C12S2Cl10 (C2/c): calculated and measured properties

Volume
- calculated, r²SCAN+rVV10: 17.81 Å³/atom
- experiment: 18.77 Å³/atom (298 K, diffraction)